As measured, unstrained Ni3Fe (Pm-3m) has a saturation moment per atom of 1.183 μB (magnetic induction). We ran GGA-PBE on Ni3Fe (Pmmn) (+1.5% shear, axes [100] and [001]) and found that its magnetic moment per atom is 1.19 μB/atom.
We ran HSE06@PBE on RbKCd2F6 (P4/mmm) and found that its calculated minimum direct band gap is 6.706 eV.
We ran GGA-PBE on MgZnO2 (Pmn21) (uniaxial strain ε = +3% along [010]) and found that its electron band mass is 0.28 m_0.
We ran GGA-PBE on Co2SiO4 (Fd-3m) (+1.5% biaxial strain in the (001) plane) and found that its magnetic moment per atom is 0.86 μB/atom.
We ran PBE+U on Gd3Au2HgGa8 (Immm) and found that its ΔEf is -0.49 eV/atom.
Experiment gives unstrained Si (diamond, Fd-3m) a smallest direct gap of 3.4 eV (approximate). We ran GFN1-xTB (tight binding) on 4H-Si (P63/mmc) (+1% biaxial strain parallel to (11-20)) and found that its calculated minimum direct band gap is 0.983 eV.
We ran WC on MnFePd3Ni3 (P-4m2) and found that its magnetic moment per atom is 1.19 μB/atom.
In the lab, Rb2KCrF6 (Fm-3m) shows a volume of 17.14 Å³/atom (diffraction). When cubic elpasolite Rb2KCrF6 is calculated with WC, the average volume per atom is 16.7 Å³/atom.
In experiments on unstrained Y2O3 (Ia-3), the band gap is 5.5 eV. We ran LDA on Y2O3 (P21/m) (-0.75% biaxial strain in the (010) plane) and found that its calculated band gap Eg is 2.61 eV.
When YSc2InN4 (I4/mmm) is calculated with SevenNet-l3i5 (machine-learned potential) (remark: without LO-TO splitting), the highest phonon wavenumber at q = 0 (without LO–TO splitting) is 538 cm⁻¹.
We ran PW91 on RuSi2 (Fm-3m) and found that its DOS(EF) is 0.932 states/eV per atom.
We ran GGA-PBEsol on InAlSb2 (R3m) (-0.75% biaxial strain in the (0001) plane) (remark: without LO-TO splitting) and found that its highest phonon wavenumber at q = 0 (without LO–TO splitting) is 309 cm⁻¹.